DFT results

WTe2 (tungsten telluride) [R-3m], compare: structure by LDA -> DFT-LDA atomic volume 24.63 Å³/atom, formation energy in the local density approximation -0.085 eV per atom; vs measured: WTe2 (Pmn21): formation enthalpy = -38 kJ/mol (single crystal, 298.15 K, fluorine combustion calorimetry)
ScAlN2 [R-3m], compare: mixture by LDA -> DFT-LDA atomic volume 9.49 Å³/atom, formation energy in the local density approximation -1.865 eV per atom
Li3PO2F4 [Ama2], compare: mixture by LDA -> DFT-LDA atomic volume 11.36 Å³/atom, formation energy in the local density approximation -2.852 eV per atom
CoB (cobalt boride) [Pnma], compare: elements by LDA -> DFT-LDA atomic volume 7.33 Å³/atom, formation energy in the local density approximation -0.517 eV per atom; vs measured: volume = 7.86 Å³/atom (diffraction)
monoclinic Li3BN2, compare: elements by LDA -> DFT-LDA atomic volume 8.75 Å³/atom, formation energy in the local density approximation -1.025 eV per atom; vs measured: Li3BN2 (P42/mnm): volume = 9.45 Å³/atom (diffraction); Li3BN2 (phase not stated): formation enthalpy = -534.5 kJ/mol (298 K, oxide melt solution calorimetry)
K8Li8Cd3S11 (potassium lithium cadmium sulfide) [I-4m2], compare: mixture by LDA -> DFT-LDA atomic volume 20.62 Å³/atom, formation energy in the local density approximation -1.188 eV per atom
rhombohedral perovskite GaLaO3, compare: mixture by LDA -> DFT-LDA atomic volume 11.34 Å³/atom, formation energy in the local density approximation -3.041 eV per atom; vs measured: volume = 11.91 Å³/atom (diffraction)
ScF3 [Pm-3m], compare: structure by LDA -> DFT-LDA atomic volume 15.68 Å³/atom, formation energy in the local density approximation -4.174 eV per atom; vs measured: volume = 16.15 Å³/atom (300 K, diffraction), formation enthalpy = -1629.2 kJ/mol (298 K)
ZrCaTeO6 [P312], compare: mixture by LDA -> DFT-LDA atomic volume 13.14 Å³/atom, formation energy in the local density approximation -2.616 eV per atom
cotunnite HfO2, compare: structure by LDA -> DFT-LDA atomic volume 9.52 Å³/atom, formation energy in the local density approximation -3.801 eV per atom; vs measured: HfO2 (P21/c): volume = 11.53 Å³/atom (diffraction); HfO2 (phase not stated): formation enthalpy = -271.1 kcal/mol (298 K)
BaK2SiO4 [I4/mcm], compare: mixture by LDA -> DFT-LDA atomic volume 15.65 Å³/atom, formation energy in the local density approximation -2.717 eV per atom
Ca2SiB7 [Pmc21], compare: mixture by LDA -> DFT-LDA atomic volume 11.07 Å³/atom, formation energy in the local density approximation -0.440 eV per atom